First-principles data

formula & symmetry & system & method & remark & result & measured \\
\hline
ordered PbGe$_{0.25}$Sn$_{0.75}$ & Cm, no. 8 & - & PBEsol & - & N(E) within ~0.2 eV of E$_F$ 0.198 states/eV per atom & - \\
AlGa$_2$P$_2$As & I$\bar{4}$m2, no. 119 & - & r2SCAN & doubtful & conduction-band effective mass 0.36 m₀ & - \\
ScK$_3$Cl$_6$ & R$\bar{3}$, no. 148 & - & r2SCAN & without LO-TO splitting & highest optical phonon frequency at Γ 287 cm⁻¹ & - \\
GaCuY$_2$ & Fm$\bar{3}$m, no. 225 & - & LDA & - & C$_{44}$ 43.96 GPa; ν (Hill average) 0.306; speed of sound (longitudinal, polycrystalline) 4.530 km/s; speed of sound (shear waves, polycrystal) 2.395 km/s; Debye temperature from elastic constants 291.2 K & - \\
ZnCd$_6$Te$_7$ & R3m, no. 160 & - & PBEsol & - & C$_{13}$ 28.63 GPa; C$_{33}$ 71.61 GPa; C$_{44}$ 13.02 GPa; ν (Hill average) 0.342; speed of sound (longitudinal, polycrystalline) 3.264 km/s; speed of sound (shear waves, polycrystal) 1.601 km/s & - \\
Sn$_4$Fe & I4/mmm, no. 139 & - & PET-OMat-S (machine-learned potential) & - & formation energy 0.05 eV/atom & - \\
GeSb$_2$S$_4$ & R$\bar{3}$m, no. 166 & - & HSE06 & - & calculated bandgap 0.78 eV & - \\
BaB$_2$TiO$_6$ & R$\bar{3}$, no. 148 & with the lattice vectors of BaB$_2$HfO$_6$ & PBEsol & - & calculated bandgap 2.27 eV & - \\
CaWO4 & I41/a & +3.38% shear strain between [110] and [001] & HSE06 & - & ⟨d$_{NN}$⟩ 1.885 Å; smallest first-neighbour distance of tungsten 1.778 Å; longest W–neighbour distance in the first coordination sphere 1.783 Å & - \\
Sr2PtCoSi2 & P-4m2 & - & HSE06 & - & N(E) within ~0.2 eV of E$_F$ 0.267 states/eV per atom & - \\
AlZn3GaSe6 & R3m & - & rVV10 & - & wavenumber of the lowest-lying optical phonon at the Brillouin zone centre (negative if imaginary) 24.59 cm⁻¹ & - \\
SnTi$_2$ & P6$_3$/mmc, no. 194 & - & MS0 & - & volume 18.0 Å³/atom & volume 17.81 Å³/atom (diffraction) \\